r²SCAN+D3(BJ) run on In3GaSb2P2 (space group Amm2) finished: average volume per atom = 28 Å^3/atom
DFT (PBEsol) run on orthorhombic Sr3ZrSn2O9 (space group #65) finished: average volume per atom = 14 Å^3/atom
DFT (PBE) run on Mg10ZnCdO12 (space group P-1) finished: average volume per atom = 10 Å^3/atom
DFT (PBEsol) run on monoclinic ordered Cd0.75Zn0.25Se (space group #8) finished: average volume per atom = 27 Å^3/atom
DFT (PBEsol) run on θ-tantalum mononitride finished: average volume per atom = 11 Å^3/atom; vs measured: volume 10.78 Å³/atom (diffraction)
PET-OMAD-S (machine-learned potential) run on trigonal ordered Mg0.5Cd0.5S (space group #156) finished: average volume per atom = 24 Å^3/atom
DFT (PBEsol) run on sulvanite-type copper tantalum sulfide finished: average volume per atom = 20 Å^3/atom
DFT (PBE) run on Heusler Ni2MgSn finished: average volume per atom = 15 Å^3/atom; vs measured: volume 14.17 Å³/atom (diffraction)
PET-OMat-S (machine-learned potential) run on Sc2GaN3 (space group I4/mmm) finished: average volume per atom = 11 Å^3/atom
DFT (PBE) run on cubic AgCuNiSn (space group #216) finished: average volume per atom = 15 Å^3/atom
r2SCAN meta-GGA run on Sr3HfTaNbO9 (space group Amm2) finished: average volume per atom = 13 Å^3/atom
DFT-LDA run on chalcopyrite ZGP finished: average volume per atom = 19 Å^3/atom; vs measured: volume 20.05 Å³/atom (diffraction)
DFT (PBEsol) run on orthorhombic GeSi2O6 (space group #21) finished: average volume per atom = 15 Å^3/atom
MACE-MPA-0 (machine-learned potential) run on NaSbO2 (space group C2/c) finished: average volume per atom = 16 Å^3/atom
PBE+D3 run on monoclinic In3P2As (space group #8) finished: average volume per atom = 27 Å^3/atom
PET-OMat-S+D3(BJ) (machine-learned potential) run on tetragonal lead titanium oxide (space group #99) finished: average volume per atom = 13 Å^3/atom; vs measured: volume 12.68 Å³/atom (298 K, diffraction)
r²SCAN+D3(BJ) run on 1T-hafnium(IV) selenide (space group #164) finished: average volume per atom = 25 Å^3/atom
MEAM (force field) run on MoPt (space group Pmma) finished: average volume per atom = 15 Å^3/atom
EAM (force field) run on monoclinic ordered W0.6Mo0.4 (space group #12) finished: average volume per atom = 16 Å^3/atom
PET-MAD-S 1.6 (machine-learned potential) run on Cd8Zn4SeS7Te4 (space group P1) finished: average volume per atom = 27 Å^3/atom
DFT (PBE) run on tetragonal BaPbHf2O6 (space group #121) finished: average volume per atom = 14 Å^3/atom
DFT (PBEsol) run on RuRh (space group P-6m2) finished: average volume per atom = 13 Å^3/atom
DFT (PBEsol) run on Ta2MoCN2 (space group Pm) finished: average volume per atom = 11 Å^3/atom
DFT-LDA run on monoclinic Ti5NiBPbSi (space group #6) finished: average volume per atom = 14 Å^3/atom
DFT (PBEsol) run on half-Heusler LiZnAs (space group F-43m) finished: average volume per atom = 17 Å^3/atom
PET-OMat-S (machine-learned potential) run on trigonal ordered Si0.25Ge0.75 (space group #156) finished: average volume per atom = 23 Å^3/atom
MACE-MPA-0 (machine-learned potential) run on cubic manganese(II) selenide (space group #225) (remark: not the ground state) finished: average volume per atom = 20 Å^3/atom; vs measured: volume 20.66 Å³/atom (diffraction)
DFT (PBEsol) run on cubic CaSn3S4 (space group #221) finished: average volume per atom = 23 Å^3/atom
rVV10 run on Pt4O4SeS3 (space group P3m1) finished: average volume per atom = 15 Å^3/atom
DFT (PBE) run on orthorhombic Fe2CoCu (space group #47) finished: average volume per atom = 12 Å^3/atom
DFT (PBEsol) run on δ′-niobium mononitride (space group #194) finished: average volume per atom = 10 Å^3/atom; vs measured: volume 10.55 Å³/atom (diffraction)
PET-OMat-S (machine-learned potential) run on tetragonal PtCoNi6 (space group #123) finished: average volume per atom = 11 Å^3/atom